We ran rVV10 on LiScI4 [P2/m] and found that its maximum zone-centre vibrational frequency of the computational cell is 270.6 cm⁻¹.
When MgAgYLa [P4mm, No. 99] is calculated with DFT (PBEsol), the formation enthalpy is -0.18 eV per atom.
We ran HSE06 hybrid DFT on Au3Pt [P4/mmm, No. 123] (with the lattice vectors of NiAu3) and found that its theoretical electronic band gap is 0.00 eV.
When Fr2TlInCl6 [Fm-3m] is calculated with PET-MAD-S 1.6+D3(BJ) (machine-learned potential), the formation enthalpy is -1.83 eV per atom.
We ran DFT-LDA on Ge3Sn [C2/m, No. 12] and found that its near-Fermi-level density of states (DOS, window half-width ≈ 0.2 eV) is 0.022 states/eV per atom.
We ran TM on BaPtZn2 [R-3m] and found that its near-Fermi-level density of states (DOS, window half-width ≈ 0.2 eV) is 0.567 states/eV per atom and its ⟨vF⟩ is 4.982 10⁵ m/s.
When Hg2BC2 [I4/mmm, No. 139] is calculated with HSE06 hybrid DFT, the average volume per atom is 13.8 A^3/atom.
When Al3AsSb2 [Imm2, No. 44] (external pressure of 6 GPa) is calculated with r2SCAN meta-GGA, the average volume per atom is 25.0 A^3/atom.
We ran DFT (PBEsol) on MoNb3W4 [Cm, No. 8] ((001) in-plane biaxial strain of -0.75%) and found that its softest optical mode frequency at q = 0 (negative if unstable) is 145.2 cm⁻¹.
We ran AM05 on Hg4SSe2Te [R3m, No. 160] and found that its average volume per atom is 29.8 A^3/atom.
We ran evGW0@r²SCAN on In2TlCsCl4 [P2/m, No. 10] and found that its theoretical electronic band gap is 4.07 eV.
We ran r2SCAN meta-GGA on W2VMo3Cr2 [I4mm] and found that its near-Fermi-level density of states (DOS, window half-width ≈ 0.4 eV) is 0.526 states/eV per atom, its maximum zone-centre vibrational frequency of the computational cell is 314.0 cm⁻¹ and its WMo2Cr–WV2Cr mixing energy (P4mm endmembers as reference) is -34.32 meV per atom.
When Zn3PdAg [C2/c] (on the lattice of Ni3PdAg) is calculated with HSE06 hybrid DFT, the theoretical electronic band gap is 0.00 eV.
We ran HSE06 hybrid DFT on SnZn2S4 [I-4, No. 82] (remark: without LO-TO splitting) and found that its highest Γ-point phonon frequency is 362 cm⁻¹.
When 1T-tin diselenide is calculated with r2SCAN meta-GGA, the E_onset (α = 10 μm⁻¹) is 1.788 eV, the reflectance at 589 nm is 33.25 %, the 589 nm refractive index is 3.596, the imaginary refractive index (589 nm) is 0.652, the 193 nm refractive index is 1.501 and the imaginary refractive index (193 nm) is 2.727. Measurements on it find a refractive index of 3.26 (at 589 nm, middle principal value).
We ran DFT (PBEsol) on AlCu4 [C2/m, No. 12] and found that its average volume per atom is 11.8 A^3/atom.
We ran DFT (PBEsol) on AuV4C2P [P-6m2, No. 187] and found that its resistivity ρ at 300 K is 35.9 μΩ·cm.
We ran DFT (PBEsol) on W3NbTa2 [Cmmm, No. 65] and found that its formation enthalpy is -0.06 eV per atom.
We ran DFT (PBEsol) on anatase (titanium dioxide) and found that its average volume per atom is 11.3 A^3/atom. Experiment gives it a volume of 11.17 Å³/atom (diffraction).
When Al2PSb [R3m, No. 160] (+1.5% [0001] uniaxial strain) is calculated with optB88-vdW, the E(ε) − E(0) is 2.027 meV per atom and the uniaxial normal stress (compression negative) is 1.732 GPa.
We ran DFT (PBEsol) on half-Heusler SnPtMg and found that its formation enthalpy is -0.68 eV per atom.
When Cs2MgZnAg2Se4 [C222] is calculated with N12, the polycrystalline longitudinal sound velocity is 2.399 km s⁻¹, the aggregate shear-wave velocity VS is 1.284 km s⁻¹ and the θD from elastic constants is 138.0 K.
We ran PET-OMat-S (machine-learned potential) on BiCa [P63/mmc, No. 194] ((0001) in-plane biaxial strain of +1.6%) and found that its softest optical mode frequency at q = 0 (negative if unstable) is 51.72 cm⁻¹.
When tiemannite (mercury selenide) ((110) in-plane biaxial strain of +2%) is calculated with PET-OMat-S (machine-learned potential), the E(ε) − E(0) is 5.243 meV per atom and the mean in-plane normal stress in the tension-positive convention is 1.346 GPa.
We ran HSE06 hybrid DFT on Sc6InGa2S3 [C2/m] and found that its near-Fermi-level density of states (DOS, window half-width ≈ 0.4 eV) is 0.361 states/eV per atom.
When PtRh2MgB [P4/mmm, No. 123] is calculated with DFT (PBEsol), the softest optical mode frequency at q = 0 (negative if unstable) is 94.35 cm⁻¹, the phonon resistivity ρph perpendicular to c at room temperature is 23.41 μΩ·cm, the c-axis resistivity due to electron-phonon scattering at room temperature is 31.59 μΩ·cm, the e-ph coupling constant is 0.399 and the electron MFP at room temperature is 5.338 nm.
When ZnLuAsO [R-3m, No. 166] is calculated with r²SCAN+D3(BJ), the average electron effective mass is 0.29 m₀.
When BiTeF [P3m1, No. 156] is calculated with vdW-DF-cx, the softest optical mode frequency at q = 0 (negative if unstable) is 98.39 cm⁻¹.
When NbAsS [Immm, No. 71] is calculated with PBEsol+DMFT, the largest persistent d-electron local moment in the paramagnet is 0.188 μB, the maximum instantaneous local moment of a d shell is 1.687 μB and the mass enhancement factor is 1.143.
We ran DFT (PBEsol) on SnMg4SiO8 [I-4, No. 82] (remark: without LO-TO splitting) and found that its highest Γ-point phonon frequency is 853 cm⁻¹.
We ran SCAN on CaCu2SiSe4 [I-42m, No. 121] (remark: doubtful: it includes the strain energy of another functional's geometry) and found that its formation enthalpy is -0.76 eV per atom.
When ZnAgRuV [F-43m, No. 216] is calculated with HSE06 hybrid DFT, the formation enthalpy is 0.00 eV per atom.